Calculated properties

According to GFN1-xTB (tight binding), TaSi4C5 [R3m] (remark: without LO-TO splitting) has a top zone-centre optical mode of 814 cm⁻¹. According to vdW-DF-C09, Fe1 Mo2 [Fmmm] (+2% axial strain in the [001] direction) has a magnetization M of 0.71 μB per atom. In the lab, ZrGeTe4 (Cmc21) shows an optical gap of 0.5 eV (roughly, an indirect gap, at room temperature, from a Tauc plot, on bulk flakes). According to PBE0@PBE, ZrGeTe4 [Cmc21] has a theoretical band gap E_g of 1.28 eV. According to PBEsol, La2FeAlO6 [R-3] (+1.2% uniaxial strain along [1-100]) (remark: doubtful) has a hole effective mass m_h* harmonically averaged over directions of 1.760 m_0. At the PET-OMat-S (machine-learned potential) level, Ti3V5C4 [P3m1] shows a ΔH_f of -0.44 eV per atom. At the r2SCAN level, Ag2 C1 O3 [P21/m] shows a lowest zone-center optical phonon frequency (negative if imaginary) of 16.80 cm⁻¹. According to PET-OMAD-S+D3(BJ) (machine-learned potential), ZnAl2O4 spinel [Fd-3m] (-0.8% biaxial strain in the (001) plane) has an E_strained − E_unstrained of 1.059 meV/atom and an average in-plane normal stress (+ tensile, − compressive) of -2.267 GPa. Experimentally, GeS (Pnma) at ambient pressure has a volume of 20.54 Å³/atom (diffraction). At the optB88-vdW level, rock salt GeS (at a pressure of 5 GPa) shows an average volume per atom of 19.5 A^3/atom. At the rev-vdW-DF2 level, Nb1 O6 Sb1 Sn2 [Amm2] shows a ΔH_f of -1.83 eV per atom. According to LDA, NiSnTa2O8 [C2/m] has an average volume per atom of 12.9 A^3/atom. At the RPBE level, Nb1 W1 [R-3m] (remark: doubtful: it includes the strain energy of another functional's geometry) shows a relative energy E_rel (reference: P21/m structure) of 455.9 meV/atom. At the AM05 level, Ba2 O6 Sn1 Ti1 [P4/mmm] shows an average volume per atom of 13.4 A^3/atom.